First-principles data

rosiaite-type strontium metaantimonate; WC; bulk modulus B 98 GPa
PbMg2I3Br3 (Pm); PET-OMat-S+D3(BJ) (machine-learned potential); bulk modulus B 17 GPa
Hf2TaGe4Si2 (C222); PET-OMat-S (machine-learned potential); bulk modulus B 135 GPa
TaTiGe2Si2 (F222); DFT (PBEsol); bulk modulus B 162 GPa
rock-salt InN (Fm-3m); LAK; bulk modulus B 166 GPa; vs lab value: bulk modulus = 163 GPa (rock-salt, high-pressure phase, zero-pressure value, energy-dispersive XRD)
AlGaO3 (R32); MACE-MPA-0 (machine-learned potential); bulk modulus B 223 GPa
In4ZnMgS8 (F-43m); SevenNet-0 (machine-learned potential); bulk modulus B 62 GPa
ordered NiGe0.5Si0.5 (P21); PET-OMat-S (machine-learned potential); bulk modulus B 145 GPa
HgCd2MgSe4 (Cm); DFT (PBEsol); bulk modulus B 51 GPa
ordered Mg0.2Zn0.8S (R3m); DFT-LDA; bulk modulus B 80 GPa
Al3GaInAs5 (Imm2); DFT (PBEsol); bulk modulus B 68 GPa
ordered Ta0.25Nb0.75N (Imm2); PET-MAD-S 1.6 (machine-learned potential); bulk modulus B 239 GPa
Sr2Ca4SnGeO2 (Cmmm); SevenNet-0 (machine-learned potential); bulk modulus B 50 GPa
LiNaSe (F-43m); SevenNet-l3i5 (machine-learned potential); bulk modulus B 26 GPa
SnCu2Ag (P21/m); MACE-MPA-0 (machine-learned potential); bulk modulus B 89 GPa
NaCl-type sodium hydride; PW91; bulk modulus B 23 GPa; vs lab value: bulk modulus = 19 GPa (NaCl)
Al4GaIn5P4As6 (Pm); PET-OMAD-S (machine-learned potential); bulk modulus B 64 GPa
Hf4ZrSe10 (C2/m); MACE-MPA-0+D3(BJ) (machine-learned potential); bulk modulus B 31 GPa
SnGe3 (P-4m2); GFN1-xTB (tight binding); bulk modulus B 69 GPa
cubic antiperovskite Ca3GeO; DFT (PBE); bulk modulus B 57 GPa
ordered InP0.6As0.4 (I-4m2); SevenNet-0 (machine-learned potential); bulk modulus B 53 GPa
zinc-blende Sn0.5Ge0.5; DFT (PBE); bulk modulus B 45 GPa
In3Al3P3Sb2As (Pmm2); PET-OMat-S (machine-learned potential); bulk modulus B 55 GPa
Mo2Nb2Se5S (Pm); GFN1-xTB (tight binding); bulk modulus B 65 GPa
Zn3STe2 (C222); Stillinger-Weber (force field); bulk modulus B 82 GPa
BiSbSeTe2 (Pm); PET-OMat-S+D3(BJ) (machine-learned potential); bulk modulus B 34 GPa
SnNiRuSi (Pmn21); DFT (PBE); bulk modulus B 140 GPa
NiCoFe (C2/m); MEAM (force field); bulk modulus B 200 GPa; vs lab value: NiCoFe (alloy, Fm-3m): bulk modulus = 177 GPa (from single-crystal sound velocities)
Nb2LiNaO6 (R3); MACE-MPA-0 (machine-learned potential); bulk modulus B 87 GPa
Al2InP3 (P3m1); DFT (PBEsol); bulk modulus B 79 GPa
ordered In0.4Al0.6As (C2); PET-MAD-S 1.6 (machine-learned potential); bulk modulus B 63 GPa
InAl7N4P4 (Cm); PET-OMat-S (machine-learned potential); bulk modulus B 114 GPa